Simulation summary

Compound	Symmetry	Functional	Remark	Result	experiment
KAgO	P42/mmc	r2SCAN	-	V/N 20.3 Å3/atom	KAgO (I-4m2): volume = 22.34 Å³/atom (diffraction)
yttrium oxybromide	P4/nmm	G0W0@r2SCAN	-	calculated smallest vertical QP gap minus fundamental QP gap (G₀W₀ without e–h interaction) 0.00 eV	-
Sr2MnSbO6	C2/m	r2SCAN	-	D_calc 5.95 g/cm3; decomposition energy (negative if stable) 6 meV per atom; cohesive energy per atom 5.12 eV per atom	-
PbSbF5	Amm2	r2SCAN with spin-orbit coupling	-	spin splitting at the top of the valence band with the r2SCAN meta-GGA 0.000 meV; Rashba parameter at the VBM (r2SCAN) 0.04 eV Å; r²SCAN spin-splitting energy ΔE at the CBM 337 meV; r2SCAN VBM valley splitting 0.000 meV	-
CuFeSeS	C222	r2SCAN	-	formation energy per atom -0.39 eV per atom	-
Ba2HgO2I2	C2/m	r2SCAN+rVV10	-	formation energy per atom -2.05 eV per atom	-
Sm2NbN3	P-3m1	PBE	-	D_calc 8.64 g/cm3; decomposition energy (negative if stable) 74 meV per atom; electronic DOS g(E_F) 0.32 per eV per atom	-
aluminum phosphate	Cmcm	HSE06	-	calculated energy gap 7.30 eV	AlPO4 (phase not stated): optical gap = 8.1 eV
sodium hydroxide	Cmcm	r2SCAN	-	shear elastic modulus 28 GPa; elastic modulus 68 GPa	-
Cs3Ag3P2	R-3m	r2SCAN+rVV10	-	D_calc 5.30 g/cm3; decomposition energy (negative if stable) -41 meV per atom; cohesive energy per atom 2.78 eV per atom	-
ZnFeOF3	Cc	a study of an altermagnet's splitting in HSE06 (with r2SCAN+U's k-mesh correction)	from a coarse k-mesh	HSE06 mean altermagnetic band splitting 0.071 eV	-
BaNi3FeO8	C2/m	derived from a Pourbaix diagram (r2SCAN+U, with tabulated energies of ions and oxides)	-	worst-case Pourbaix instability ΔG_pbx normalised per nickel atom (pH = 14, E = 0.6 to 1.5 V) 1.33 eV	-
U2Pd2Sn	P4/mbm	r2SCAN	-	compression modulus 96 GPa	-
Y3Mn2As2F7	Imm2	r2SCAN+U	-	maximum on-site magnetic moment 4.20 μ_B; μ_0M_s 0.00 T; ferromagnetic stabilization energy relative to the lowest competing magnetic order -333 meV per magnetic atom	-
K2HfTe3	Cmc21	PBE	-	D_calc 4.30 g/cm3; cohesive energy per atom 3.54 eV per atom	-
double perovskite Sr2CaMoO6	-	r2SCAN	-	magnetic moment 0.00 Bohr magnetons per atom	-
K2FeIO6	R-3m	HSE06	-	maximum on-site magnetic moment 3.97 μ_B; μ_0M_s 0.00 T	-
Ti8O11	C2/m	r2SCAN+U	-	magnetic moment 0.00 Bohr magnetons per atom	-
LaSn	Pm-3m	PBE	-	formation energy per atom -0.65 eV per atom	-
PdBrCl	P3m1	r2SCAN+rVV10	-	V/N 25.4 Å3/atom	-
SrFe2O4	Cmmm	r2SCAN+U	-	maximum on-site magnetic moment 3.74 μ_B; μ_0M_s 0.00 T; ferromagnetic stabilization energy relative to the lowest competing magnetic order -231 meV per magnetic atom	-
LaAuSn	Pnma	r2SCAN	-	V/N 25.9 Å3/atom	-
NaMnHO	I212121	r2SCAN	-	formation energy per atom -1.06 eV per atom	-
K4Se3	R-3m	r2SCAN+rVV10	-	magnetic moment 0.00 Bohr magnetons per atom	-